Within PBE, ordered In0.25Al0.75As0.75Sb0.25 (Ima2) is found to have a theoretical smallest direct gap of 0.636 eV.
Within mBJ, ordered InGa0.5Al0.5O3 (P-6m2) is found to have a direction-averaged hole mass mh (harmonic mean) of 2.610 m_0.
ordered PbS0.75Se0.25 (Cmmm) (+3% biaxial strain in the (001) plane, other dimensions held) was studied in PBE, where its strain energy equals 17.44 meV/atom and its average in-plane normal stress (+ tensile, − compressive) equals 3.119 GPa.
As measured, unstrained SiC (3C, F-43m) has a C44 of 250 GPa. As measured, unstrained SiC (cubic, F-43m) has a C11 of 390 GPa. As measured, unstrained SiC (zinc blende (3C, beta), F-43m) has a shear modulus of 192 GPa (quoted earlier experiment). As measured, unstrained SiC (β, F-43m) has a Young's modulus of 400 GPa (ceramic) and a C12 of 142 GPa (single crystal, 298 K). SiC (F-43m) (on the lattice of GeC) was studied in PBEsol, where its VRH shear modulus G equals 153.7 GPa, its Young's modulus E in the Hill approximation equals 320.9 GPa, its elastic stiffness constant C11 equals 278.1 GPa, its elastic stiffness constant C12 equals 36.86 GPa and its elastic stiffness constant C44 equals 180.7 GPa.
Within PET-OMat-S (machine-learned potential), FePtPdNi (Pmmm) (remark: without LO-TO splitting) is found to have a highest phonon wavenumber at q = 0 (without LO–TO splitting) of 224 1/cm.
Within PBE, PbZrS3 (P4mm) is found to have a length of lattice vector a of 4.898 Å, a lattice constant c of 5.663 Å, a D_calc of 4.823 g/cm³ and a mean nearest-neighbor separation of 2.529 Å.
Ru2FeNiSi8 (R3m) was studied in vdW-DF-cx, where its DOS near EF (about ±0.4 eV) equals 0.458 states/eV per atom.
Experimentally, unstrained Sb2Se3 (Pnma) has a smallest direct gap of 1.22 eV. Within PBE+D3(BJ), Sb2Se3 (Pnma) (+3% uniaxial strain along [010]) is found to have a theoretical smallest direct gap of 0.715 eV.